[DFT (r2SCAN)] orthorhombic Au9CuAg2 in Cmmm: volume = 17.0 Å³/atom
[MS-B86bl] trigonal Nb3WAl2B2 in P3m1: volume = 14.8 Å³/atom
[DFT (r2SCAN)] tetragonal CaGa2Po4 in I422: volume = 34.1 Å³/atom
[SevenNet-l3i5 (machine-learned potential)] NbCoSi in R-3m: volume = 15.3 Å³/atom
[MACE-MPA-0 (machine-learned potential)] cubic BaPbSnBiO6 in F-43m: volume = 15.8 Å³/atom
[DFT (PBEsol)] Mg2GeO4 in I-42d: volume = 12.1 Å³/atom [experiment: Mg2GeO4 (Fd-3m): volume = 10.01 Å³/atom (diffraction)]
[DFT (PBEsol)] CaMgPb2P4 in Ama2: volume = 28.6 Å³/atom
[DFT (r2SCAN)] Zr4Ir4Si3Ge in Pm, -1.5% uniaxial strain along [100]: volume = 16.1 Å³/atom
[DFT (PBEsol)] triclinic Sn4SiCGe4 in P1, (001) biaxial strain, ε = -1%: volume = 23.4 Å³/atom
[DFT (PBEsol)] cubic Sc3InN4 in Pm-3m: volume = 11.6 Å³/atom
[DFT (LDA)] monoclinic PbGe3O8 in C2/m: volume = 10.0 Å³/atom
[DFT (PBEsol)] tetragonal NpCuPO in P4/nmm, +0.8% uniaxial strain parallel to [001]: volume = 13.9 Å³/atom [experiment: unstrained NpCuPO (P4/nmm): volume = 14.57 Å³/atom (100 K, diffraction)]
[PET-OMAD-S (machine-learned potential)] tetragonal CuIn3Sb2S2 in P-4m2: volume = 27.0 Å³/atom
[DFT (r2SCAN)] ZnSnH6 in R-3: volume = 10.2 Å³/atom
[DFT (r2SCAN)] NbZrCoSi2 in C2/m: volume = 15.0 Å³/atom
[hybrid DFT (HSE06)] K2NaTa3O9 in P-3m1, -1.6% biaxial strain in the (0001) plane: volume = 12.3 Å³/atom
[DFT (r2SCAN)] cubic Sc6In2N in Fm-3m, (111) biaxial strain, ε = +3%: volume = 21.3 Å³/atom
[DFT (PBEsol)] orthorhombic Mg2Hg3S4Se in Imm2: volume = 24.9 Å³/atom
[r²SCAN+SOC] trigonal Lu3C2 in P-3m1: volume = 18.9 Å³/atom
[r²SCAN+D3(BJ)] monoclinic C20H18 in C2, (001) biaxial strain, ε = +1.2%: volume = 8.8 Å³/atom [experiment: unstrained C20H18 (C2): volume = 9.16 Å³/atom (130 K, diffraction)]
[DFT (r2SCAN)] monoclinic Ba4RhP in C2/m: volume = 48.3 Å³/atom
[vdW-DF-cx] K2NiF4-type Ca2GeO4 in I4/mmm, +0.5% uniaxial strain along [110]: volume = 12.0 Å³/atom [experiment: unstrained Ca2GeO4 (Pnma): volume = 14.46 Å³/atom (295 K, diffraction)]
[DFT (PBEsol)] kesterite-type Cu2HgSnSe4: volume = 24.3 Å³/atom [experiment: Cu2HgSnSe4 (I-42m): volume = 24.25 Å³/atom (diffraction)]
[PET-OMat-S (machine-learned potential)] trigonal HfNbSi2C4 in P3m1: volume = 12.9 Å³/atom
[DFT (r2SCAN)] Ca3WO6 in Fm-3m, at 3 GPa: volume = 13.5 Å³/atom [experiment: Ca3WO6 (P21/c) at ambient pressure: volume = 12.91 Å³/atom (diffraction)]
[PET-MAD-S 1.6 (machine-learned potential)] trigonal InAl3SbAs3 in P3m1, (0001) biaxial strain, ε = -2%: volume = 25.1 Å³/atom
[PET-OMat-S+D3(BJ) (machine-learned potential)] trigonal Ga4NP3 in P3m1, under 6 GPa pressure: volume = 16.9 Å³/atom
[DFT (PBEsol)] tetragonal Ni3Mg in I4/mmm: volume = 11.7 Å³/atom
[AM05] trigonal LaTaN2O in P3_221: volume = 13.2 Å³/atom
[rev-vdW-DF2] monoclinic ScSb3Se4Te2 in Cm: volume = 28.6 Å³/atom
[DFT (r2SCAN)] orthorhombic Ca2FeRu3Si2P2 in Ima2: volume = 15.9 Å³/atom
[PET-OMat-S (machine-learned potential)] Ag4CuAuTa2Te8 in I-4m2: volume = 32.5 Å³/atom